Simulation summary

Crystal & Space group & Method & Result & measured \\
\hline
Ga & Cmcm & r²SCAN & EFG tensor eigenvalue V$_{zz}$ for Ga 3.21 ×10²¹ V/m²; gallium electric field gradient (EFG) asymmetry parameter 0.31; magnitude of the Ga quadrupole coupling constant 13.3 MHz; highest zero-field quadrupole resonance frequency of the Ga nuclei 6.74 MHz & Ga (Cmce): field gradient asymmetry = 0.171 (for Ga, at 285 K, by nuclear quadrupole resonance), quadrupole coupling = 21.648 MHz (for Ga, for ⁶⁹Ga, at 285 K, by nuclear quadrupole resonance) \\
RbAuSeS$_2$ & C2/c & r2SCAN+rVV10 & EFG tensor eigenvalue V$_{zz}$ for S 21.1 ×10²¹ V/m²; sulfur electric field gradient (EFG) asymmetry parameter 0.63; magnitude of the S quadrupole coupling constant 35.4 MHz; highest zero-field quadrupole resonance frequency of the S nuclei 18.8 MHz & - \\
CsPSeS$_2$ & Immm & r2SCAN+rVV10 & EFG tensor eigenvalue V$_{zz}$ for Se -48.8 ×10²¹ V/m²; selenium electric field gradient (EFG) asymmetry parameter 0.46; EFG tensor eigenvalue V$_{zz}$ for S 18.9 ×10²¹ V/m²; sulfur electric field gradient (EFG) asymmetry parameter 0.15; magnitude of the S quadrupole coupling constant 31.7 MHz; highest zero-field quadrupole resonance frequency of the S nuclei 15.9 MHz & - \\
CuAg$_5$Zn$_2$ & Amm2 & r²SCAN & EFG tensor eigenvalue V$_{zz}$ for Cu 0.93 ×10²¹ V/m²; copper electric field gradient (EFG) asymmetry parameter 0.71; magnitude of the Cu quadrupole coupling constant 4.94 MHz; highest zero-field quadrupole resonance frequency of the Cu nuclei 2.67 MHz & - \\